First-principles data

AlHf₂O₈V (I4̄, No. 82), neutral Hf vacancy defect (site 1 of 2), supercell of 24 atoms; PBE0; calculated widest gap in the density of states around EF 1.144 eV; calculated energy separation between the highest filled and lowest empty states 0.000 eV; total spin moment per cell 4 μB; largest on-site spin moment 0.705 μB
Sb2S3 (Pnma), Bi substituting for Sb (3-fold site), 1 in 16; HSE06@PBE; calculated widest gap in the density of states around EF 1.630 eV; calculated energy separation between the highest filled and lowest empty states 1.630 eV [observed: undoped Sb2S3 (orthorhombic stibnite, Pnma): band gap 1.7 eV (single crystal, optical absorption)]
In2GaAlO6 (R3); HSE06@PBE; calculated widest gap in the density of states around EF 3.538 eV; calculated energy separation between the highest filled and lowest empty states 3.538 eV
CdHfO3 (Cm), neutral Hf vacancy (7-fold site), 30-atom cell; HSEsol; calculated widest gap in the density of states around EF 1.693 eV; calculated energy separation between the highest filled and lowest empty states 0.791 eV; total spin moment per cell 2 μB; largest on-site spin moment 0.621 μB
GeSi3O8 (Cmmm); PBE0@PBE; calculated widest gap in the density of states around EF 6.851 eV; calculated energy separation between the highest filled and lowest empty states 6.851 eV
HfO₆Pb₂Ti (Pm, No. 6), neutral O vacancy defect (next to 2 Hf), supercell of 30 atoms; PBE; calculated widest gap in the density of states around EF 1.401 eV; calculated energy separation between the highest filled and lowest empty states 0.689 eV
Ge₂Si₃ (C2/m, No. 12), In dopant on a Ge site (next to 1 Ge and 3 Si), 1 of 12 replaced; PBEsol; calculated widest gap in the density of states around EF 0.281 eV; calculated energy separation between the highest filled and lowest empty states 0.000 eV
AlN₂Sc (R3̄m, No. 166), neutral N vacancy defect, supercell of 28 atoms; PBEsol (remark: doubtful); calculated widest gap in the density of states around EF 0.303 eV
C₅Si₄Sn (I4̄, No. 82); LDA; calculated widest gap in the density of states around EF 1.588 eV; calculated energy separation between the highest filled and lowest empty states 1.588 eV
spinel cobalt gallate, neutral Ga vacancy defect, supercell of 28 atoms; HSE06 (remark: doubtful); calculated widest gap in the density of states around EF 0.975 eV; total spin moment per cell 0.000 μB; largest on-site spin moment 3.057 μB [observed: undoped CoGa2O4 (spinel, Fd-3m): optical gap 3.55 eV (single crystal, ellipsometry)]
HfSSe, sheet; WC; calculated widest gap in the density of states around EF 0.610 eV; calculated energy separation between the highest filled and lowest empty states 0.610 eV
kesterite copper zinc tin sulphide, Cr dopant on a Sn site, 1 of 4 replaced; PBEsol; calculated widest gap in the density of states around EF 0.311 eV; calculated energy separation between the highest filled and lowest empty states 0.311 eV
SSeZn₂ (R3m, No. 160); PBEsol; calculated widest gap in the density of states around EF 1.416 eV; calculated energy separation between the highest filled and lowest empty states 1.416 eV
Ge₅HfN₈ (I4̄, No. 82), neutral N vacancy defect (next to 2 Ge and 1 Hf), supercell of 28 atoms; PBEsol (remark: doubtful: the moment doesn't fit the electron count, so bands are partly filled on this k-mesh); calculated widest gap in the density of states around EF 0.674 eV; calculated energy separation between the highest filled and lowest empty states 0.000 eV
Mo₂S₂SeTe (P3m1, No. 156); LDA; calculated widest gap in the density of states around EF 0.307 eV; calculated energy separation between the highest filled and lowest empty states 0.307 eV
S₃Se₅Sn₃Zr (Pm, No. 6); B3LYP; calculated widest gap in the density of states around EF 0.737 eV; calculated energy separation between the highest filled and lowest empty states 0.737 eV